Within LDA, trigonal In2LuScO6 (space group P-3m1) (at a pressure of 5 GPa) is found to have a calculated minimum direct band gap of 2.041 eV.

Within PET-OMAD-S+D3(BJ) (machine-learned potential), trigonal Sn3S5Se (space group P3m1) is found to have a formation energy from the elements of -0.6 eV atom⁻¹.

Within LDA, a two-dimensional crystal of MoTe2 (molybdenum(IV) telluride) is found to have a calculated minimum direct band gap of 1.199 eV.

Within PBE, hexagonal NbTa5C6 (space group P-6) (at a pressure of 6 GPa) is found to have a unit cell dimension a of 5.256 Å, a cell parameter along the c axis of 6.009 Å, a density ρ of 12.36 g cm⁻³, a nearest-neighbor distance averaged over all atoms of 2.158 Å, a shortest Nb nearest-neighbour distance of 2.201 Å and a longest Nb bond length in the first coordination shell of 2.201 Å.

Pb2SnNbO6 (space group P4/mmm) was studied in MACE-MPA-0 (machine-learned potential), where its formation energy from the elements equals -1.8 eV atom⁻¹.

β′-ZnAg (+2% (001) biaxial strain, out-of-plane dimension fixed) was studied in PBEsol, where its density of electronic states g(E) within roughly 0.2 eV on either side of the Fermi level equals 0.250 states/eV per atom and its Fermi-surface average of vF equals 14.00 10⁵ m/s.

tetragonal Ni3Co4Mn (space group P-4m2) was studied in PET-OMat-S (machine-learned potential), where its V/N equals 11 Å^3/atom.

Within HSE06@PBE, cubic Tl2SnCl6 (thallium hexachlorostannate) (space group Fm-3m) is found to have a calculated minimum direct band gap of 3.732 eV.

orthorhombic Sn2MgO5 (space group Cmcm) was studied in MACE-MPA-0 (machine-learned potential), where its V/N equals 13 Å^3/atom.

hexagonal MoZrN2 (space group P-6m2) was studied in WC, where its elastic Debye temperature θD equals 451.6 K.

tetragonal Al4NiMn (space group I4/mmm) was studied in PBE, where its V/N equals 15 Å^3/atom.

Within PBE, hexagonal Zr3Si3N8 (space group P-6) ((0001)-plane biaxial strain: +0.8%) is found to have an out-of-plane strain normal to (0001) of -0.447 %.

Within MACE-MPA-0 (machine-learned potential), rhombohedral AlGa2InO6 (space group R3) (remark: without LO-TO splitting) is found to have a highest optical phonon frequency at Γ of 647 cm^-1.

A two-dimensional crystal of CdCaCl4 (uniaxial strain of -3% in the sheet plane, transverse to the shortest primitive vector) was studied in PET-OMat-S (machine-learned potential), where its lowest zone-center optical phonon frequency (negative if imaginary) equals 52.24 cm^-1.

Within LDA, hexagonal tungstia (space group P6/mmm) is found to have a V/N of 15 Å^3/atom. As measured, WO3 (P6/mmm) has a volume of 14.99 Å³/atom (diffraction).

monoclinic Ga4In4P5As3 (space group Cm) (+0.8% strain applied along the [010] axis) was studied in PBE+D3(BJ), where its CBM effective mass equals 0.05 m₀.

Within PBE+D3(BJ), PbSi4C5 (space group P3m1) is found to have a calculated band gap of 0.6 eV.

Within PET-OMat-S (machine-learned potential), NbW (space group Cmmm) (+0.75% uniaxial strain along [010]) is found to have a lowest zone-center optical phonon frequency (negative if imaginary) of 155.2 cm^-1.

Within PBEsol, chalcopyrite silver gallium disulfide (remark: doubtful) is found to have an average ε∞ of 7.514 and a mean long-wavelength refractive index of 2.741. In the lab, it shows an electronic permittivity of 5.7 (chalcopyrite) and a refractive index of 2.4 (chalcopyrite, mid-infrared).

Within SevenNet-0 (machine-learned potential), Hf6TaNbC8 (space group C2/m) is found to have a GH of 143.6 GPa, a Hill-averaged Young's modulus of 364.8 GPa, a νH of 0.270, a longitudinal acoustic velocity (polycrystalline average) of 6.107 km/s, a speed of sound (shear waves, polycrystal) of 3.426 km/s and an elastic Debye temperature θD of 492.8 K.

A two-dimensional crystal of GaSe (gallium monoselenide) (uniaxial strain of +1.6% parallel to the shortest primitive vector) was studied in PET-MAD-S 1.6+D3(BJ) (machine-learned potential) (remark: without LO-TO splitting), where its highest optical phonon frequency at Γ equals 300 cm^-1.

monoclinic Ge5Sn3 (space group Pm) was studied in PBEsol, where its density of electronic states g(E) within roughly 0.2 eV on either side of the Fermi level equals 0.066 states/eV per atom.

Within PBE+D3(BJ), tetragonal ZrSiTe (zirconium silicon telluride) (space group P4/nmm) is found to have a V/N of 21 Å^3/atom. When it is measured, the volume is 21.58 Å³/atom (diffraction).

tetragonal Zr2PbBaO6 (space group P4/mmm) ((001)-plane biaxial strain: +0.5%) was studied in LAK (remark: doubtful), where its hole effective mass mh* harmonically averaged over directions equals 1.593 m₀.

cubic CaSc2S4 (space group Fd-3m) was studied in PBE, where its formation energy from the elements equals -1.9 eV atom⁻¹.

Within MACE-MPA-0 (machine-learned potential), RuFeTe4 (space group P2/m) (-1% uniaxial strain along [010]) is found to have a strain energy Es of 1.055 meV atom⁻¹ and a uniaxial tensile stress (negative in compression) of -1.478 GPa.

tetragonal Zr2LaNaO6 (space group P4/mmm) was studied in PBEsol, where its unit cell dimension a equals 4.068 Å, its cell parameter along the c axis equals 8.310 Å, its density ρ equals 5.318 g cm⁻³ and its nearest-neighbor distance averaged over all atoms equals 2.208 Å.

Within PBEsol, orthorhombic SnHfO4 (space group Cmmm) is found to have a calculated band gap of 2.1 eV.

rhombohedral PtNiF6 (space group R-3) ((0001)-plane biaxial strain: +0.75%) was studied in LDA, where its total magnetic moment per atom equals 0.2 Bohr magnetons per atom. Experiment gives unstrained PtNiF6 (LiSbF6 type, R-3) a saturation moment per atom of 0.136 μB (4.2 K, magnetization vs 1/H).

Within PBEsol, α-plumbous fluoride (space group Pnma) is found to have a CBM effective mass of 0.87 m₀.

WSnO4 (space group P4/mmm) (+2.4% biaxial strain in the (110) plane) was studied in PBE, where its V/N equals 11 Å^3/atom. Experimentally, unstrained WSnO4 (Pnna) has a volume of 13.65 Å³/atom (diffraction).

Within PBEsol, monoclinic AlGaSb2 (space group Cm) is found to have a calculated minimum direct band gap of 0.665 eV.